Calculated properties

compound  symmetry  case  functional  remark  result  lab value
Ni7Sn4  P-6m2  -  optB88-vdW  doubtful: it includes the strain energy of another functional's geometry  energy of formation -0.17 eV/atom  -
Ag2Se  Fm-3m  -  rSCAN  doubtful: it includes the strain energy of another functional's geometry  energy of formation -0.07 eV/atom  Ag2Se (P212121): formation enthalpy -9 kcal/mol (298 K)
strontium titanate  P4mm  -  rigid-ion Morse (force field)  doubtful  volume 12.1 Å³/atom  SrTiO3 (Pm-3m): volume 11.85 Å³/atom (diffraction)
Ga2SbAs  P-4m2  2 + 2 superlattice  GGA-PBEsol  -  bulk modulus 54 GPa  -
IrRu  P4/mmm  1 + 1 superlattice  GGA-PBE  -  density of states within about 0.4 eV of the Fermi level 0.967 states/eV per atom; Drude plasma energy (mean over directions) 9.710 eV; Drude plasma energy (in the basal plane) 9.771 eV; Drude plasma energy (along c) 9.585 eV; resistivity times mean free path, ρλ (mean over directions) 3.990 10⁻¹⁶ Ω m²; resistivity times mean free path, ρλ (in the basal plane) 3.918 10⁻¹⁶ Ω m²  -
Cs2MgCdBr6  P-3m1  1 + 1 superlattice  GGA-PBEsol  doubtful  hole mass (harmonic mean over directions) 1.289 m_e  -
AgBaAs  P63/mmc  -  r²SCAN  -  elastic constant C44 28.74 GPa; Poisson's ratio (Hill average) 0.234; longitudinal speed of sound in a polycrystal 3.833 km/s; transverse speed of sound in a polycrystal 2.260 km/s; elastic Debye temperature 246.1 K  -
ordered ZnSe0.5S0.5  Cm  -  r²SCAN  -  energy of formation -0.90 eV/atom  -
cubic barium titanate  -  -  GGA-PBE  -  lattice constant a 4.027 Å; density 5.930 g/cm³; mean distance to the nearest neighbour 2.180 Å; mean distance from Ba to its 12 nearest neighbours 2.848 Å  a = 4.018 Å (cubic perovskite, above 120 C), density 6 g/cm³ (cubic perovskite)
LiCuF2  P63/mmc  -  GGA-PBEsol  doubtful  hole mass (harmonic mean over directions) 4.591 m_e  -
GeSe2  P-3m1  -  r2SCAN+rVV10  doubtful  density of states within about 0.4 eV of the Fermi level 0.216 states/eV per atom  -
Zn4ThLa  Pmmm  1 + 1 superlattice  GGA-PBEsol  -  energy of formation -0.29 eV/atom  -
CsCl-type LiMg  -  -  GGA-PBE  -  theoretical band gap 0.00 eV  -
PtCoSi2  P4mm  -  PET-OMat-S (machine-learned potential)  -  volume 13.1 Å³/atom  -
ReScSr2O6  Fm-3m  -  GGA-PBEsol  doubtful  spin polarisation near the Fermi level 14.23 %; largest spin moment on one atom 0.413 μB  -
Co3Ge2  P-6m2  -  GGA-PBE  -  density of states within about 0.4 eV of the Fermi level 1.032 states/eV per atom; spin polarisation near the Fermi level -38.94 %; largest spin moment on one atom 0.822 μB  -
ordered W0.5Mo0.5S2  P-6m2  -  PBE+D3(BJ)  -  volume 17.4 Å³/atom  -
V4C2AsP  P-3m1  2 + 2 superlattice  MS2  -  density of states within about 0.4 eV of the Fermi level 0.495 states/eV per atom  -
ReScCaSrO6  R-3m  2 + 2 superlattice  AM05  -  density of states within about 0.4 eV of the Fermi level 0.396 states/eV per atom  -
molybdenum ditelluride  -  2D form, two layers, turned 180°, Te over Te  LDA  -  ionization energy 5.16 eV  -
CoFe6Mn  Amm2  -  r2SCAN+rVV10  -  net moment 2.29 μB/atom  -
tantalum disulfide  -  2D form, two layers, parallel, S over Ta  GGA-PBE  -  density of states within about 0.2 eV of the Fermi level 0.734 states/eV per atom  -
AgCu3Ni2AlSn  Pmm2  2 + 2 superlattice  SevenNet-l3i5 (machine-learned potential)  -  energy of formation -0.11 eV/atom  -
Ge2SbBiSe5  -  sheet, two layers, parallel, Se over Se  LDA  doubtful  ionization energy 5.52 eV  -
CuAu-ordered GaP0.5As0.5  -  -  r²SCAN  -  hole mass (harmonic mean over directions) 0.176 m_e; shear modulus (Hill average) 52.61 GPa; Young's modulus (Hill average) 129.4 GPa; elastic constant C11 159.2 GPa; elastic constant C12 25.50 GPa; elastic constant C13 55.06 GPa  -
niobium disulfide  -  2D form  LDA  -  work function 5.60 eV  -
PtTiGe2  Pmn21  -  optB88-vdW  -  density of states within about 0.4 eV of the Fermi level 0.500 states/eV per atom  -
NiPdGeSi  Pmm2  -  GGA-PBEsol  -  energy of formation -0.41 eV/atom  -
SnTiLaNaO6  P4mm  1 + 1 superlattice  GGA-PBEsol  -  energy of formation -2.67 eV/atom  -
Pt2Ni2GeSi3  Pm  -  r²SCAN  -  density of states within about 0.4 eV of the Fermi level 0.244 states/eV per atom  -
HfTiCN  C2/m  1 + 1 superlattice  GGA-PBE  -  energy of formation -1.37 eV/atom  -
ordered Ga0.5Al0.5N  Pmc21  -  GGA-PBE  -  mean electron mass 0.25 m_e  -